First-principles data

According to DFT-PBEsol, hcp yttrium (remark: without LO-TO splitting) has a highest zone-center phonon frequency of 154 cm-1.

At the PET-OMat-S (machine-learned potential) level, BaFe2ZrO6 in P4/mmm (remark: without LO-TO splitting) shows a highest zone-center phonon frequency of 773 cm-1.

According to PBE+D3(BJ), 3R-tungsten disulfide in R3m (+1.2% [1-100]/[0001] shear strain) (remark: without LO-TO splitting) has a highest zone-center phonon frequency of 433 cm-1. Measurements on WS2 (P63/mmc) find a highest zone-centre phonon of 438 cm⁻¹ (at 300 K, by infrared reflectance, on a pressed pellet).

At the revTPSS level, rock-salt TiC in Fm-3m (at 9 GPa) (remark: without LO-TO splitting) shows a highest zone-center phonon frequency of 587 cm-1.

At the MACE-MPA-0 (machine-learned potential) level, BaSrAl2As2 in Pm (remark: without LO-TO splitting) shows a highest zone-center phonon frequency of 264 cm-1.

According to DFT (LDA), InVN2Cl2 in Cm (remark: without LO-TO splitting) has a highest zone-center phonon frequency of 853 cm-1.

At the PET-OMAD-S+D3(BJ) (machine-learned potential) level, In2Ga3P3As2 in Cm (remark: without LO-TO splitting) shows a highest zone-center phonon frequency of 368 cm-1.

According to PET-MAD-S 1.6 (machine-learned potential), TaNbRe2 in P2/m (remark: without LO-TO splitting) has a highest zone-center phonon frequency of 221 cm-1.

At the DFT (r2SCAN) level, cesium hexachloropalladate(IV) in Fm-3m (remark: without LO-TO splitting) shows a highest zone-center phonon frequency of 329 cm-1. When Cs2PdCl6 (Fm-3m) is measured, the highest zone-centre phonon is 338 cm⁻¹ (powder, far-infrared ATR peak).

At the RPBE level, GeSiO4 in F-43m (in the HfSiO4 lattice) (remark: without LO-TO splitting) shows a highest zone-center phonon frequency of 816 cm-1.

According to MACE-MPA-0 (machine-learned potential), Fe2CoNi in P2/m (remark: without LO-TO splitting) has a highest zone-center phonon frequency of 245 cm-1.

According to revPBE, B1 strontium sulfide (remark: without LO-TO splitting) has a highest zone-center phonon frequency of 163 cm-1. In experiments on it, the zone-centre TO phonon is 185 cm⁻¹.

At the DFT-PBE level, GaAl2P2As in Imm2 (+1.5% [001]/[100] shear strain) (remark: without LO-TO splitting) shows a highest zone-center phonon frequency of 428 cm-1.

At the PET-OMat-S (machine-learned potential) level, Pb2NiMoO6 in Fm-3m (remark: without LO-TO splitting) shows a highest zone-center phonon frequency of 773 cm-1.

According to MACE-MPA-0 (machine-learned potential), delta′-niobium nitride (under uniaxial strain of +3% in the [0001] direction) (remark: without LO-TO splitting) has a highest zone-center phonon frequency of 571 cm-1.

At the GFN1-xTB (tight binding) level, Si3Ge2Sn in P3m1 (remark: without LO-TO splitting) shows a highest zone-center phonon frequency of 413 cm-1.